Within DFT-HSE06, a neutral vacancy on the aluminum sublattice (VAl) in TiAlN (space group I-4m2, tetragonal) (30-atom supercell, elemental reference states) (remark: doubtful: it includes the strain energy of another functional's geometry) is found to have a formation energy of 0.77 eV.

Within DFT-PBEsol, a (110)-cut slab of HgTl (with a thickness of about 11 Å) (remark: doubtful) is found to have a work function φ of 3.86 eV.

Within DFT-HSE06, a (10-11) slab of Ru2Pt3 (space group R-3m, rhombohedral) (9.4 Å thick) (remark: doubtful: it includes the strain energy of another functional's geometry) is found to have a surface energy γ of 2.49 J/m2.

Within r²SCAN+SOC, the (11-20) surface of CaYCu2Ge2 (space group P-3m1) (4.2 Å film) (remark: doubtful: it includes the strain energy of another functional's geometry) is found to have a surface energy γ of 1.30 J/m2.

Within DFT-r2SCAN, CaSc4Zn5 (space group P4/mmm, tetragonal) is found to have a cell parameter a of 3.383 angstrom, a c lattice constant of 16.99 angstrom, a crystal density of 4.669 g/cm3, a mean nearest-neighbor separation of 2.900 angstrom and a shortest interatomic contact of 2.839 angstrom.

Within DFT-HSE06, V5Co (space group Cmmm, orthorhombic) is found to have a near-Fermi-level density of states (DOS, window half-width ≈ 0.4 eV) of 0.682 states/eV per atom.

Within r²SCAN+rVV10, a nickel dopant on a germanium site (NiGe) in Ti5Ge3 (space group P63/mcm, hexagonal) (1 of 12 replaced) is found to have an energy of substitution of 1.65 eV.

Within DFT-HSE06, a (100) slab of LaNiGe3 (space group I4mm, tetragonal) (8.7 Å thick) (remark: doubtful: it includes the strain energy of another functional's geometry) is found to have a surface energy γ of 0.86 J/m2.

Within DFT-r2SCAN, a tellurium dopant on a phosphorus site (TeP) (4-fold site) in MgP2 (space group Cmce, orthorhombic) (1 of 24 replaced) is found to have a cell parameter a of 7.543 angstrom, a cell parameter along the b axis of 8.386 angstrom, a c lattice constant of 10.92 angstrom, an average distance from the impurity site to the 2 nearest atoms of 2.577 angstrom and a lattice volume change on a per-atom basis of 2.264 %.

Rb2ZrCl4Br2 (space group C2/m, monoclinic) was studied in r²SCAN+SOC, where its hole eff. mass (directional harmonic avg.) equals 1.602 m_e.

A thallium dopant on a cadmium site (TlCd) (site 3 of 4) in Cd7ZnS8 (space group Imm2, orthorhombic) (1 of 14 replaced) was studied in DFT-r2SCAN, where its cell parameter a equals 7.757 angstrom, its cell parameter along the b axis equals 10.81 angstrom, its c lattice constant equals 7.765 angstrom, its average distance from the impurity site to the 6 nearest atoms equals 2.819 angstrom and its lattice volume change on a per-atom basis equals 1.304 %.

A (101) slab of Zr4CuGa (space group P4/mcc, tetragonal) (6.1 Å thick) was studied in DFT-PBEsol, where its theoretical energy gap equals 0.00 eV.

Within DFT-PBEsol, LiTaO2 (space group P63/mmc, hexagonal) is found to have a V/N of 9.4 Å³ per atom.

Within DFT-r2SCAN, a (001) slab of Pt3Ge2Si2 (space group C2/m, monoclinic) (10.0 Å thick) is found to have a work function φ of 4.64 eV.

A neutral vacancy on the vanadium sublattice (v_V) in Zr2Ti2VC5 (space group R-3m, rhombohedral) (40-atom supercell, elemental reference states) was studied in DFT (LDA) (remark: doubtful: it includes the strain energy of another functional's geometry), where its formation energy equals 7.21 eV.

A cadmium dopant on a palladium site (CdPd) in PdAu7 (space group Fm-3m, cubic) (1 of 4 replaced) was studied in DFT-PBEsol, where its near-Fermi-level density of states (DOS, window half-width ≈ 0.4 eV) equals 0.300 states/eV per atom.

MgHf3Ti2Ni6 (space group Immm, orthorhombic) was studied in MACE-MPA-0 (machine-learned potential), where its bulk modulus K equals 124 GPa.

S substituting for O (site 1 of 3) in thortveitite-type Ca2As2O7 (space group C2/m) (1 in 21) was studied in DFT-HSE06 (remark: doubtful: the cell's symmetry or starting geometry may have kept it from a lower structure), where its average distance from the impurity site to the 2 nearest atoms equals 2.204 angstrom.

Within vdW-DF3-opt1, a (110) slab of RuPt (space group P4/mmm, tetragonal) (9.5 Å thick) is found to have a near-Fermi-level density of states (DOS, window half-width ≈ 0.2 eV) of 1.422 states/eV per atom.

The (100) surface of Cu8Al3 (space group C2/m) (4.0 Å film) was studied in DFT-HSE06, where its theoretical energy gap equals 0.00 eV.

A fluorine dopant on an oxygen site (FO) (site 3 of 3) in NaFeSe2O8 (space group C2/m, monoclinic) (1 of 24 replaced) was studied in HLE16, where its total spin moment ms of the cell equals 14 Bohr magnetons and its maximum local spin moment equals 3.945 Bohr magnetons.

A mercury dopant on a silver site (HgAg) in NaAg3TiTe4 (space group P-43m, cubic) (1 of 12 replaced) was studied in DFT-r2SCAN, where its energy of substitution equals 0.72 eV.

A (100) slab of Ta2Rh3 (space group Fdd2, orthorhombic) (9.4 Å thick) was studied in vdW-DF-cx, where its work function φ equals 4.88 eV.

Within DFT-r2SCAN, the (100) surface of MoIr8 (space group I4/mmm) (16.3 Å film) is found to have a surface energy γ of 3.22 J/m2.

Within PBEsol+D3(BJ), Ga2Al2Sb3P (space group Pm, monoclinic) (remark: doubtful: it includes the strain energy of another functional's geometry) is found to have a formation energy per atom of -0.11 eV/atom.

Sn2Pb3Se5S (space group C2/m, monoclinic) was studied in DFT-HSE06 (remark: doubtful: it includes the strain energy of another functional's geometry), where its Sn5Se5S–Pb5Se5S mixing energy (C2/m endmembers as reference) equals -51.64 meV per atom.

Within DFT-r2SCAN, Eu2PtCuAl4 (space group Pm, monoclinic) is found to have a net magnetic moment μ of 1.79 μB/atom.

Cd4Hg6Se4TeS5 (space group Pm, monoclinic) was studied in PET-OMat-S (machine-learned potential), where its bulk modulus K equals 44 GPa.

Within DFT-PBEsol, LiAgAl2Se4 (space group I-4, tetragonal) (remark: doubtful) is found to have a hole eff. mass (directional harmonic avg.) of 1.447 m_e.

Within DFT-HSE06, PbSnSeTe (space group P2/m, monoclinic) is found to have a theoretical energy separation between the highest filled and lowest empty states of 0.066 eV.

Within DFT-HSE06, foordite Nb2SnO6 is found to have a theoretical energy gap of 2.66 eV. When it is measured, the band gap is 2.4 eV.

Within DFT-HSE06, Au2Cu3 (space group R-3m) is found to have a near-Fermi-level density of states (DOS, window half-width ≈ 0.4 eV) of 0.231 states/eV per atom.